The (102) surface of In2CdSiN4 (I-42m) was studied in r2SCAN meta-GGA, where its surface energy equals 1.75 J/m².
Within r2SCAN meta-GGA, interstitial H in IrGe (Pnma) is found to have a binding energy of one added H atom of -0.48 eV, a volume that one added H atom takes up of 3.5 Å³ and a change of the cell's net moment with one H atom added of 0.00 μB.
AgBi3Te5 (P3m1) was studied in r2SCAN+rVV10, where its shear modulus equals 15 GPa and its Young's modulus equals 39 GPa.
Within r2SCANh, Ag3GeS4 (I-42m) is found to have a theoretical band gap of 0.00 eV.
Within DFT (PBEsol), Ti3GeN2 (P63/mmc) (rich: N) is found to have a surface energy of the lowest termination of the easiest face at the N-rich limit of 1.71 J/m² and a work function of the lowest termination of the easiest face at the N-rich limit of 3.40 eV.
Within TDDFT on the F centre (PBE0, in an embedded cluster), RbLiS (P4/nmm) is found to have a mean energy of the F centre's absorption band by TDDFT of 2.55 eV, a photon energy of the lowest part of the F centre's band by TDDFT of 2.36 eV and a splitting of the F centre's band by TDDFT of 0.28 eV.
Within G₀W₀@r2SCAN (with r2SCAN's spin-orbit coupling added), Bi2In2Se5 (P3m1) is found to have a theoretical least direct gap by G0W0 with spin-orbit coupling of 0.43 eV and a theoretical excess of the least direct gap over the band gap by G0W0 with spin-orbit coupling of 0.00 eV.
Within r2SCAN meta-GGA, TiGe2O6 (C2/c) is found to have a bulk modulus of 95 GPa.
A neutral vacancy on the La sublattice in ZnRhLa (Pnma) was studied in r2SCAN meta-GGA, where its change of the net moment by a vacancy equals 0.00 μB.
Within the study of adsorption in HSE06+D4 (starting from r2SCAN's structures), the (120) surface of Rh5Ni5Th2 (Pmmm) is found to have an adsorption energy of O by HSE06+D4 of -0.71 eV, an adsorption energy of N by HSE06+D4 of -1.07 eV and an adsorption energy of N less that of O by HSE06+D4 of -0.36 eV.
BaSb2O(BO3)2 (P63/m) was studied in r2SCAN+rVV10, where its density equals 5.19 g/cm³, its energy above competing phases equals 80 meV/atom and its cohesive energy equals 5.62 eV/atom.
Al3IrZr2 (P6_3/mmc) was studied in r2SCAN meta-GGA, where its energy of formation equals -0.84 eV per atom.
SnMgK2O4 (I-4) was studied in r2SCAN meta-GGA, where its density equals 3.52 g/cm³, its energy above competing phases equals 48 meV/atom and its cohesive energy equals 4.29 eV/atom.
Within HSE06 hybrid DFT, TiLaKO4 (P4/nmm) is found to have a theoretical band gap of 4.13 eV. Experimentally, it has a band gap of 4.09 eV (powder).
Within r2SCAN+rVV10, Zr3Se3S (Cm) is found to have a shear modulus of 40 GPa and a Young's modulus of 105 GPa.
Within DD-r2SCANH with spin-orbit coupling, H-type La2Si2O7 (P-1) is found to have a theoretical band gap of 8.31 eV.
Within RPBE, the (100) surface of K2Zn5As4 (Cmcm) is found to have an adsorption energy of whole CO2 in RPBE of -0.18 eV.
Within r2SCAN meta-GGA, GaPd2Te (P2_1/c) is found to have a net moment of 0.00 μB per atom.
Within r2SCAN+U, Fe2K4O5 (P2_1/c) is found to have a net moment of 0.00 μB per atom.
Within the study of a defect (r2SCAN, against HSE06's band edges, with one trapped carrier's self-interaction removed), a Na substitutional on Cd in CdMgSi2As4 (I-4) is found to have a defect's formation energy in mid-gap, under the growth that favours it of 0.67 eV and a defect's formation energy in mid-gap on its cheapest site, under the growth that favours it of 0.67 eV.
Within r2SCAN meta-GGA, Mn3Hf (P3m1) is found to have a bulk modulus of 83 GPa.
Within DFT (PBEsol), Cr3Si4 (I4/mmm) is found to have a volume of 11.6 Å³ per atom.
The (110) surface of Zr4Zn2O (Fd-3m) was studied in r2SCAN meta-GGA, where its surface energy equals 1.84 J/m².
Within r2SCAN meta-GGA, η-Hf3N2 (R-3m) is found to have a surface energy of the lowest termination of the easiest face of 1.81 J/m² and a work function of the lowest termination of the easiest face of 3.27 eV.